First-principles data

Formula  Space group  Case  observed  Functional  Volume per atom [Å³ per atom]
HgMn<sub>6</sub>S<sub>7</sub>  I-4m2, #119  -  -  DFT (PBEsol)  21.5
KSrSb  P6<sub>3</sub>/mmc, #194  -  -  r2SCAN meta-GGA  35.4
Ca<sub>2</sub>CdAsBi  Cmc2<sub>1</sub>, #36  -  -  r2SCAN meta-GGA  28.1
HfNiGe  P4/nmm, #129  -  -  MACE-MPA-0 (machine-learned potential)  15.8
MgCd<sub>2</sub>Cl<sub>6</sub>  C2/m, #12  -  -  r²SCAN+rVV10  23.9
La<sub>3</sub>TiAl<sub>2</sub>O<sub>9</sub>  P-3m1, #164  -  -  PET-OMat-S (machine-learned potential)  11.5
Be2Si2SbAs3  C2  -  -  DFT (PBEsol)  20.1
TaSiGe  P3<sub>1</sub>12, #151  -2.4% uniaxial deformation along [0001]  -  r²SCAN+SOC  15.0
Rh<sub>2</sub>Pd<sub>3</sub>Pt<sub>3</sub>  C222, #21  -  -  r2SCAN meta-GGA  14.7
SO<sub>2</sub>  Fm-3m, #225  -  SO2 (Aea2): volume = 18.45 Å³/atom (143 K, diffraction)  rev-vdW-DF2  9.8
Ag<sub>3</sub>In  I4/mmm, #139  -  Ag3In (Pm-3m): volume = 17.79 Å³/atom (diffraction)  DFT (PBEsol)  17.7
Ga<sub>2</sub>AsBi  I-42d, #122  under an applied pressure of 3 GPa  -  DFT (PBEsol)  25.5
Zr<sub>2</sub>NiS<sub>4</sub>  Cm, #8  -  -  BEEF-vdW  19.7
ordered Sn<sub>1.5</sub>Si<sub>2.5</sub>C<sub>3</sub>  R3m, #160  -  -  DFT (PBEsol)  14.5
CaF2-type PtAl<sub>2</sub>  -  -1% uniaxial deformation along [111]  unstrained PtAl2 (Fm-3m): volume = 17.20 Å³/atom (diffraction)  DFT-LDA  16.9
CuGa2AsSe2  I-4m2  -  -  PET-MAD-S 1.6 (machine-learned potential)  22.3